Computed values

HfNiPb [Pnma]
functional: DFT (PBEsol)
calculated energy gap: 0.00 eV

TaPtSe$_4$ [P-3m1], P-3m1 order with 50% unlike pairs
functional: HSE06+D3(BJ)
calculated energy gap: 0.00 eV

HgCN2 [P21/c], -1.5% biaxial strain in the (001) plane, other dimensions held
functional: rev-vdW-DF2
calculated energy gap: 1.79 eV

Au$_2$AlFeO$_4$ [R-3m]
functional: HISS
remark: doubtful
calculated energy gap: 1.45 eV

Pb$_2$SeBr$_2$ [R-3m]
functional: Hartree-Fock
calculated energy gap: 7.01 eV

Nb$_2$W$_3$TiC$_6$ [P4mm]
functional: BLYP
calculated energy gap: 0.00 eV

HfTa$_2$Se$_4$ [C2/m]
functional: BEEF-vdW
calculated energy gap: 0.00 eV

Pb$_3$Sn$_2$SeTe$_4$ [Imm2]
functional: DFT (PBEsol)
remark: doubtful: the gap is so narrow that the bands may be crossed or inverted
calculated energy gap: 0.02 eV

CsRbLa2O4 [P-6m2]
functional: DSH
calculated energy gap: 5.72 eV

Al$_5$Sb$_3$Se$_3$ [Pmm2]
functional: RS-DDH
calculated energy gap: 1.48 eV

YSiGe [P-6m2], P-6m2 order with 33% unlike pairs
functional: r2SCAN+SOC
calculated energy gap: 0.00 eV

CsAcS$_2$ [P6$_3$/mmc]
functional: DFT (PBEsol)
calculated energy gap: 2.61 eV

Hg$_3$SSe$_2$ [P3m1], -1% uniaxial strain along [0001]
functional: DFT (r2SCAN)
calculated energy gap: 0.00 eV

Y$_2$FeO$_4$ [I4/mmm], at 4 GPa
functional: DFT (PBEsol)
calculated energy gap: 0.00 eV

Al$_6$Ge$_5$ [R-3c]
functional: DFT (r2SCAN)
calculated energy gap: 0.67 eV

Mo2N [I41/amd]
functional: hybrid DFT (HSE06)
calculated energy gap: 0.00 eV
measured: Mo2N (phase not stated): band gap = 0 eV (a metal, no gap)

NaCl-type mercury telluride, at 2 GPa
functional: SCAN
calculated energy gap: 0.00 eV
measured: HgTe (zincblende, F-43m) at ambient pressure: band gap = 0.0 eV (298 K, zero-gap, direct)

n = 2 Ruddlesden–Popper Sr$_3$Ti$_2$O$_7$, +0.75% biaxial strain in the (100) plane
functional: hybrid DFT (HSE06)
calculated energy gap: 3.42 eV
measured: unstrained Sr3Ti2O7 (I4/mmm): band gap = 3.44 eV (powder, 295 K, diffuse reflectance)

Hg5SSeTe3 [R3m, No. 160], +1.6% biaxial strain in the (0001) plane
functional: hybrid DFT (HSE06)
calculated energy gap: 0.00 eV

NaSrRhF6 [P312], +2.4% biaxial strain in the (0001) plane
functional: TASK
calculated energy gap: 2.79 eV

krypton [Fm-3m]
functional: DFT-LDA
calculated energy gap: 6.84 eV
measured: Kr (solid): band gap = 11.6 eV (between occupied and unoccupied single-particle bands)

Na4Ga4As3P [P1]
functional: sX-LDA
calculated energy gap: 0.47 eV

MoO3 [Cmcm]
functional: rVV10
remark: doubtful: the gap is so narrow that the bands may be crossed or inverted
calculated energy gap: 0.09 eV
measured: MoO3 (α, orthorhombic): band gap = 3.0 eV (bulk, approximate value)

Sc2BC2 [I4/mmm], +0.75% biaxial strain in the (001) plane
functional: DFT (PBEsol)
calculated energy gap: 0.00 eV